First-principles data

Ag-Au-In compound Ag2AuIn [P4/mmm, #123] | PBEsol (remark: without LO-TO splitting) | ω_max(Γ) 154 cm⁻¹
NaAlSbH [P63mc] | r2SCAN (remark: without LO-TO splitting) | ω_max(Γ) 1680 cm⁻¹
LiAgGa2Te4 (lithium silver gallium telluride) [I-4, #82] | MACE-MPA-0 (machine-learned potential) (remark: without LO-TO splitting) | ω_max(Γ) 307 cm⁻¹
MgGeSe2 [P-3m1, #164] | vdW-DF-cx (remark: without LO-TO splitting) | ω_max(Γ) 283 cm⁻¹
ordered Ga0.75Al0.25As0.25Sb0.75 [P3m1, #156], uniaxial strain ε = -1% along [11-20] | PBEsol (remark: without LO-TO splitting) | ω_max(Γ) 326 cm⁻¹
Ti3Ge (titanium germanide) [Pm-3m, #221] | optPBE-vdW (remark: without LO-TO splitting) | ω_max(Γ) 232 cm⁻¹
Hf-Fe-Al compound Hf3FeAl4 [P4/mmm, #123] | PET-OMat-S (machine-learned potential) (remark: without LO-TO splitting) | ω_max(Γ) 380 cm⁻¹
TaZnNi [P63/mmc] | HSE06 (remark: without LO-TO splitting) | ω_max(Γ) 234 cm⁻¹
full-Heusler MnCo2Sn, +3% uniaxial deformation along [110], cell otherwise fixed | SevenNet-l3i5 (machine-learned potential) (remark: without LO-TO splitting) | ω_max(Γ) 204 cm⁻¹
HfZrSn [P4/nmm] | PBEsol (remark: without LO-TO splitting) | ω_max(Γ) 200 cm⁻¹
AlB2-type ScB2 [P6/mmm], -1.6% biaxial strain in the (0001) plane | PET-OMat-S (machine-learned potential) (remark: without LO-TO splitting) | ω_max(Γ) 810 cm⁻¹
TiAg2Al [Fm-3m] | r2SCAN (remark: without LO-TO splitting) | ω_max(Γ) 231 cm⁻¹
CaCuPtSi2 [I-4m2], +2.4% biaxial strain in the (001) plane, other dimensions held | HSE06 (remark: without LO-TO splitting) | ω_max(Γ) 352 cm⁻¹
BaSr2O3 (barium strontium oxide) [Immm, #71] | r2SCAN (remark: without LO-TO splitting) | ω_max(Γ) 352 cm⁻¹
Pb4MgTeSe4 [I4/m, #87] | PBEsol (remark: without LO-TO splitting) | ω_max(Γ) 165 cm⁻¹
Ni-Au compound NiAu [P4/nmm, #129] | PBEsol (remark: without LO-TO splitting) | ω_max(Γ) 241 cm⁻¹
molybdenum dinitride [P-6m2, #187], (0001)-plane biaxial strain: -3%, cell clamped out of plane | PET-MAD-S 1.6 (machine-learned potential) (remark: without LO-TO splitting) | ω_max(Γ) 1553 cm⁻¹
CaHP [Pnma, #62] | r²SCAN+D4 (remark: without LO-TO splitting) | ω_max(Γ) 2250 cm⁻¹
ordered Sr2AsCl0.5Br0.5 [P2/m, #10], ε_biax = +2% in the (100) plane | PBEsol (remark: without LO-TO splitting) | ω_max(Γ) 169 cm⁻¹
h-BN [P63/mmc], +0.5% uniaxial strain along [11-20] | r²SCAN+rVV10 (remark: without LO-TO splitting) | ω_max(Γ) 1356 cm⁻¹ [experimental value: unstrained BN (hexagonal, P63/mmc): highest zone-centre phonon = 1370 cm⁻¹ (Lorentz oscillator parameters from literature infrared data)]
TiAu4 [I4/m], +2.4% biaxial strain in the (110) plane | HSE06 (remark: without LO-TO splitting) | ω_max(Γ) 201 cm⁻¹
arsenic sulfoiodide [C2/m, #12], keeping the SbSI lattice | HSE06+D3(BJ) (remark: without LO-TO splitting) | ω_max(Γ) 400 cm⁻¹
Pt3GeSi2 [Cm, #8] | PET-OMat-S (machine-learned potential) (remark: without LO-TO splitting) | ω_max(Γ) 320 cm⁻¹
KRbCdZn2Se4 [Cm, #8] | PBEsol (remark: without LO-TO splitting) | ω_max(Γ) 230 cm⁻¹